With r2SCAN meta-GGA, we obtain for the (10-14) surface of SrAgAl4Si2 (R-3m) a surface energy per unit area of 0.82 J m⁻². With r2SCAN+rVV10, we obtain for Li$_2$HgSiSe$_4$ (P$\bar{4}$2m, tetragonal) a crystal density of 4.86 g/cm^3, a signed distance to the hull of all other phases (positive above) of 28 meV per atom and a cohesive energy of the solid of 3.25 eV per atom. Calculations on Ti3Ru3P2S (P-6) (spin-orbit: if heavy) with anisotropic Eliashberg theory in r2SCAN yield an anisotropic Migdal–Eliashberg critical temperature T$_c$ (r²SCAN, SOC-corrected where applicable) of 3.4 K. Calculations on calcium metaborate (CaB$_2$O$_4$) (C2/c, monoclinic) with r2SCAN meta-GGA yield a V/N of 11.0 Å^3/atom. Experimentally, CaB2O4 (Pccn) has a volume of 10.35 Å³/atom (diffraction). Calculations on In$_4$AsP$_3$ (P6$_3$mc, hexagonal) with r2SCAN+rVV10 yield a total magnetic moment per atom of 0.00 Bohr magnetons per atom. With r2SCAN meta-GGA, we obtain for Zr$_5$Ga$_3$ (P6$_3$/mcm, hexagonal) a maximum local magnetic moment of 0.24 Bohr magnetons, a saturation magnetization of 0.09 T, a modulus of the electron spin polarization P(E$_F$) of 13 % and an energy of the lowest non-ferromagnetic order relative to the ferromagnetic state of 5 meV per magnetic atom. Calculations on Rb$_2$Sc(HPO$_3$)$_2$Cl (P$\bar{3}$m1, trigonal) with r2SCAN meta-GGA yield a total magnetic moment per atom of 0.00 Bohr magnetons per atom. Calculations on pyrochlore Lu$_2$Mn$_2$O$_7$ (temperature: 300) with HSE06 hybrid DFT (remark: without scattering by spins) yield a largest principal value of the lattice thermal conductivity tensor at room temperature (HSE06, phonon BTE) of 3.69 W/mK, an average isotopically pure lattice thermal conductivity at room temperature (BTE, HSE06) of 3.69 W/mK, a κ$_{lat}$ (a axis, 300 K, HSE06 BTE) of 3.69 W/mK, a κ$_L$ along b at room temperature (BTE, HSE06) of 3.69 W/mK and a lattice part of the thermal conductivity parallel to c at room temperature (Boltzmann transport theory, HSE06 hybrid DFT) of 3.69 W/mK. With r2SCAN meta-GGA, we obtain for cubic cadmium sulfide (F$\bar{4}$3m, cubic) a calculated minimum direct band gap of 1.54 eV. When it is measured, the band gap is 2.42 eV (sphalerite, 298 K). Calculations on Mg3N (R-3c) with DFT (PBEsol) yield a shear modulus of 19 GPa and an E-modulus of 50 GPa. With r2SCAN+rVV10, we obtain for Rb2ThSe3 (C2/m) a heat of formation of -1.83 eV per atom. Calculations on alpha-germanium telluride with r2SCAN+rVV10 yield a heat of formation of -0.04 eV per atom. As measured, it has a formation enthalpy of -7.8 kcal/mol (298 K). With r2SCAN meta-GGA, we obtain for PdTi4N3 (P63/mmc) a total magnetic moment per atom of 0.00 Bohr magnetons per atom. Calculations on gillespite I (BaFeSi$_4$O$_{10}$) with r2SCAN+U yield a shear modulus of 28 GPa and an E-modulus of 77 GPa. With r2SCAN meta-GGA, we obtain for the (110) surface of MgHgZn$_2$S$_4$ (I$\bar{4}$2m, tetragonal) a surface energy per unit area of 0.49 J m⁻². Calculations on ZnBe$_4$Se$_5$ (I$\bar{4}$m2, tetragonal) (temperature: 300, grain: 20, mass of: Zn, mass: 9.0) with Boltzmann equation in r2SCAN, with Zn's mass set to 9 yield a share of κ$_{lat}$ due to interband phonon tunnelling at room temperature (r2SCAN, Boltzmann equation, mass substitution on one element) of 0.51 %, a four-phonon scattering fraction for heat-carrying modes at room temperature from the Boltzmann transport equation with r2SCAN and an altered atomic mass for one element of 7.7 %, a Λ$_{50}$ at room temperature (phonon BTE, r2SCAN, mass of one element changed) of 119.0 nm, a κ$_{ph}$,a (300 K, r2SCAN BTE, modified mass for one atomic species) of 62.95 W/mK, a b-axis lattice thermal conductivity at room temperature (BTE, r2SCAN) with the atomic mass of one element changed of 62.95 W/mK and a r²SCAN Boltzmann transport lattice thermal conductivity κ$_{lat}$ along c at room temperature with an artificial mass for one element of 36.65 W/mK. With r2SCAN meta-GGA, we obtain for Hf$_3$Ru$_3$As$_2$P (P$\bar{6}$2m, hexagonal) a heat of formation of -0.97 eV per atom. With r2SCAN meta-GGA, we obtain for the (01$\bar{1}$5) surface of Ca$_2$Rh$_3$Sb (R$\bar{3}$m, rhombohedral) a work function Φ of 3.55 eV. Calculations on MnTi3Cl8 (P-3m1) (temperature: 300) with r2SCAN+U+rVV10 (remark: without scattering by spins) yield a lattice thermal conductivity along the most conductive direction at room temperature (BTE, r2SCAN+U) of 8.74 W/mK, a r2SCAN+U BTE mean phonon thermal conductivity at room temperature neglecting phonon-isotope scattering of 6.24 W/mK, a BTE-calculated LTC along the a axis at room temperature using r2SCAN+U of 8.74 W/mK, a lattice thermal conductivity along the b axis at room temperature (BTE, r2SCAN+U) of 8.74 W/mK and a lattice thermal conductivity along the c axis at room temperature (BTE, r2SCAN+U) of 0.93 W/mK. Calculations on the (120) surface of RbSbTeSe (P1, triclinic) with r2SCAN+rVV10 yield a surface energy per unit area of 0.21 J m⁻². Calculations on Be$_2$PH (Pm, monoclinic) with r2SCAN+rVV10 yield a crystal density of 1.89 g/cm^3, a signed distance to the hull of all other phases (positive above) of 11 meV per atom and a cohesive energy of the solid of 3.65 eV per atom. Calculations on TiPdPb (Pnma) with DFT (PBEsol) yield a V/N of 20.1 Å^3/atom. Calculations on the (010) surface of Ba2LaAs2Cl (Pmmn) with r2SCAN meta-GGA yield a surface energy per unit area of 0.37 J m⁻². Calculations on HfFe$_3$ (P6$_3$/mmc, hexagonal) with r2SCAN meta-GGA yield a shear modulus of 91 GPa and an E-modulus of 230 GPa.